Computed values

HfSi3O8 in C2/m, +0.75% shear strain between [010] and [100] by PBEsol → energy relative to the unstrained cell 0.285 meV/atom, shear stress 1.372 GPa
AlW3 in No. 223 by PBEsol → bulk modulus 269 GPa
KLiTe2 in P63/mmc, at 6 GPa by HSE06 → computed band gap 0.0 eV
high cristobalite (silicon(IV) oxide), +2.4% uniaxial strain along [111] by PET-OMAD-S+D3(BJ) (machine-learned potential) → lowest optical phonon at the zone centre (negative if imaginary) -100.9 cm⁻¹
MoVSTe3 in No. 156, on the lattice of WMoSTe3 by rVV10 → net moment 0.2 μB/atom
Rb2FCl in No. 28, -1.5% uniaxial strain along [100] by PBE → energy relative to the unstrained cell 0.909 meV/atom, uniaxial stress, positive in tension -0.504 GPa
MoNbN in P3m1 by PBEsol → energy of formation -0.6 eV/atom
rhombohedral KNbO3 in R3m by PBEsol → volume 13 Å³/atom; vs experiment: KNbO3 (P4mm): volume = 12.98 Å³/atom (diffraction)
Ti2SiGe in Pmmm by PBEsol → longest distance from Si to its first shell of neighbours 2.880 Å
GaInPAs in No. 25 by PBE → longest distance from As to its first shell of neighbours 2.634 Å
Fe3CoPtNi in P4mm by r2SCAN → density of states within about 0.2 eV of the Fermi level 0.870 states/eV per atom, spin polarisation near the Fermi level -68.76 %, largest spin moment on one atom 3.128 μB
WSSe in No. 6, -3.6% biaxial strain in the (001) plane by PET-MAD-S 1.6+D3(BJ) (machine-learned potential) → volume 18 Å³/atom
MoW2Zr in No. 10, +1.5% shear strain between [001] and [010] by RPBE → density of states within about 0.2 eV of the Fermi level 0.818 states/eV per atom, mean Fermi velocity 4.750 10⁵ m/s, energy relative to the unstrained cell 0.944 meV/atom, shear stress 1.128 GPa
Ga2Zn2Au in No. 37, -1.5% biaxial strain in the (010) plane, other dimensions held by PBE → energy relative to the unstrained cell 4.739 meV/atom
Zn2GeSiN4 in P21, -3% biaxial strain in the (001) plane by PBEsol (remark: doubtful) → hole mass (harmonic mean over directions) 0.769 m_e
AlMn3 in No. 139, +2% biaxial strain in the (001) plane by PET-OMat-S (machine-learned potential) → volume 13 Å³/atom
Sc2Zn2S5 in No. 164 by vdW-DF-C09 → lowest optical phonon at the zone centre (negative if imaginary) 51.25 cm⁻¹
Au2AgGe in Amm2 by optB86b-vdW → computed band gap 0.0 eV
MoSe2 (molybdenum(IV) selenide), nanosheet by LDA → ionization energy 5.6 eV
VNbCSi in No. 160 by MACE-MPA-0 (machine-learned potential) → shear modulus (Hill average) 65.67 GPa, Young's modulus (Hill average) 175.2 GPa, elastic constant C11 262.8 GPa, elastic constant C12 119.0 GPa, elastic constant C13 135.6 GPa, elastic constant C33 275.4 GPa
Ta2O5 (tantalum(V) oxide) in No. 65, +3% uniaxial strain along [100] by SevenNet-0 (machine-learned potential) → volume 14 Å³/atom; vs experiment: unstrained Ta2O5 (Pmmm): volume = 12.73 Å³/atom (diffraction)
YSc4In2N7 in Cm by PBEsol → lattice constant a 14.11 Å, lattice constant b 3.253 Å, lattice constant c 7.902 Å, density 5.874 g/cm³, mean distance to the nearest neighbour 2.244 Å, β of the conventional cell 111.7 °
Pb2ZrTiO6 (lead zirconate titanate 50/50) in No. 123 by LDA (remark: doubtful) → mean electron mass 0.71 m_e
BaSrZr2O6 in Imm2 by HSE06@PBE → computed smallest direct gap 5.380 eV
PbCuCoRe in No. 216, on the lattice of MnCoCuPb by WC → density of states within about 0.2 eV of the Fermi level 0.899 states/eV per atom, mean Fermi velocity 2.420 10⁵ m/s, spin polarisation near the Fermi level -7.74 %, largest spin moment on one atom 1.173 μB
Al2B2N3Sb in Amm2, at 6 GPa by PBEsol → longest distance from B to its first shell of neighbours 1.451 Å, change in volume -6.947 %
α-trigermanium tetranitride by PBE+D3 → computed smallest direct gap 2.554 eV
K2BaGeO4 in I-4 by SevenNet-0 (machine-learned potential) → shear modulus (Hill average) 10.83 GPa, Young's modulus (Hill average) 29.84 GPa, Poisson's ratio (Hill average) 0.378, longitudinal speed of sound in a polycrystal 3.980 km/s, transverse speed of sound in a polycrystal 1.763 km/s, elastic Debye temperature 214.8 K
YIn2ScN4 in No. 12 by r2SCAN → energy of formation -1.0 eV/atom
InSc3N4 in No. 11 by r2SCAN → computed smallest direct gap 1.294 eV
cubic perovskite strontium zirconium oxide, +3% biaxial strain in the (111) plane by PBEsol → computed band gap 2.9 eV
ZrHf2SiO8 in No. 119 by PBEsol → hole mass (harmonic mean over directions) 2.878 m_e